First-principles data

formula & space group & case & method & remark & result & experiment \\
\hline
Tc₂Al & I4/mmm, #139 & -0.75% [001] uniaxial strain & RPBE & - & electronic DOS in a window of about ±0.2 eV centered on the Fermi energy 0.545 states/eV per atom; ⟨v_F⟩ 4.354 10⁵ m/s & - \\
RuPt₂NiSi₂ & R-3m, #166 & at 10 GPa & optB86b-vdW & - & electronic DOS in a window of about ±0.2 eV centered on the Fermi energy 0.821 states/eV per atom & - \\
TiReS₃Se & P3m1, #156 & -1% (0001) biaxial strain & LDA & doubtful & electronic DOS in a window of about ±0.4 eV centered on the Fermi energy 0.589 states/eV per atom & - \\
ordered In₀.₂₅Ga₀.₇₅Te & P3m1, #156 & +2% equibiaxial strain in (0001), other strain components zero & PBE+D3(BJ) & doubtful: the gap is so narrow that the bands may be crossed or inverted & theoretical minimum direct energy gap 0.049 eV & - \\
NaCaNiF6 & P-31c & - & PBE+U & - & net magnetization 0.33 μB/atom & - \\
Pb₂BiTaO₆ & Pmm2, #25 & - & rev-vdW-DF2 & - & m_e* 0.54 m_0 & - \\
inverse trirutile Mn₂TeO₆ & P4₂/mnm, #136 & -3% [110] uniaxial strain & MACE-MPA-0 (machine-learned potential) & - & E_strain 5.413 meV per atom; σ_uniaxial (tensile > 0) -4.453 GPa & - \\
Pb₂SnTi₃O₉ & P4/mmm, #123 & - & SevenNet-l3i5 (machine-learned potential) & - & mean atomic volume 12.5 Å3/atom & - \\
ordered PbS₀.₂Se₀.₈ & Immm, #71 & +2.4% [001] uniaxial strain & mBJ & - & m_h* (harmonic average over directions) 0.171 m_0 & - \\
ordered SnS₀.₅Se₀.₅ & R-3m, #166 & at 2 GPa & MACE-MPA-0 (machine-learned potential) & - & mean atomic volume 25.5 Å3/atom & - \\
beta-silicon nitride & - & at 7.5 GPa & GFN1-xTB (tight binding) & - & mean atomic volume 10.9 Å3/atom & Si3N4 (P63/m) at ambient pressure: volume = 10.39 Å³/atom (200 K, diffraction) \\
Sc₂O₂Te & I4/mmm, #139 & - & PBEsol & - & enthalpy of formation -2.84 eV per atom & - \\